Calculated properties

- CeAl2N3 (#36): r2SCANh computed least direct gap 1.54 eV, computed band gap with spin-orbit coupling 1.48 eV, density 5.05 g/cm³, energy above competing phases 64 meV/atom
- Sr3ZrSi2O9 (#14): r2SCAN shear modulus 53 GPa, Young's modulus 136 GPa
- Rb12AuU5Br36 (#2): r2SCAN+U volume 37.3 Å³ per atom
- La2TiIrO6(010) slab (#14): r2SCAN surface energy 0.66 J/m²
- Sc5Se2S6 (#212): r2SCAN+rVV10 net moment 0.00 μB per atom
- Lu2SiO5 (P21/c): HSE06 computed least direct gap 6.67 eV, computed band gap with spin-orbit coupling 6.34 eV [observed: Lu2SiO5 (C2/c): optical gap = 6.6 eV (8 K)]
- KCu5Si3 (#63): r2SCAN shear modulus 45 GPa, Young's modulus 117 GPa
- LaCuTeS (#14): r2SCAN+rVV10 bulk modulus 69 GPa
- Ta3Ge (P42/n): r2SCAN bulk modulus 213 GPa
- Heusler Ru2TaAl: r2SCAN density 11.73 g/cm³, energy above competing phases -205 meV/atom, cohesive energy 6.87 eV/atom, states at Fermi level 0.01 per eV per atom
- CrB-type ZrAl: r2SCAN energy of formation -0.52 eV per atom [observed: formation enthalpy = -106 kJ/mol (Knudsen effusion)]
- Zr30BeIn4CBi18 (P31m): r2SCAN net moment 0.00 μB per atom
- In2WO6 (#136): LDA computed least direct gap 1.52 eV, computed band gap with spin-orbit coupling 1.52 eV
- Na2W3S4(10-11) slab (#148): r2SCAN surface energy 0.45 J/m²
- Sn3O2F2 (#62): r2SCAN+rVV10 volume 17.3 Å³ per atom
- PtIn (C2/m), (201) surface: r2SCAN work function 4.46 eV
- YHf15Ge16 (#8): r2SCAN density 11.07 g/cm³, energy above competing phases 16 meV/atom, cohesive energy 5.75 eV/atom, states at Fermi level 0.21 per eV per atom
- MgZn6O7 (#146), ion: Li, by: interstitial, directions: 1: HSE06 (on a learned potential's structures, which DFT didn't relax again where its forces were small, with any size correction from that potential's own relaxations, and in HSE06's lattice) migration barrier for interstitial Li along the easiest path, by HSE06 1.07 eV
- Rb3Ac2AuS4 (#10): HSE06 computed band gap 0.65 eV
- Zr2O(AsO4)2 (#12): DD-r2SCANH with spin-orbit coupling computed band gap 7.58 eV
- Sr3Ir5Te13 (C2/m): r2SCAN net moment 0.00 μB per atom
- Ba3O(CO4) (#140), (112)-oriented surface: r2SCAN ionization potential 4.52 eV
- Tl3InO6 (#206): r2SCAN density 9.48 g/cm³, energy above competing phases 0 meV/atom, cohesive energy 3.62 eV/atom
- LiSr2Nb5O10 (#36): r2SCAN energy of formation -2.77 eV per atom
- Ta4SbSe (#51): r2SCAN volume 20.8 Å³ per atom
- vacancy-ordered double perovskite Cs2HfCl6: HSE06+D3 volume 30.2 Å³ per atom
- TlSc8Se3S9 (Cm): r2SCAN bulk modulus 36 GPa
- GaAlO3(010) slab (#33): the study of adsorption in HSE06 (starting from r2SCAN's structures) adsorption energy of OH by HSE06 0.46 eV
- BaPd4Si4 (#87): r2SCAN volume 18.7 Å³ per atom
- Pa2ZrN3 (#164): r2SCAN energy of formation -1.82 eV per atom
- SrZr2N3 (#164): r2SCAN bulk modulus 189 GPa
- GaZrTaO6 (#150): r2SCAN computed band gap 4.18 eV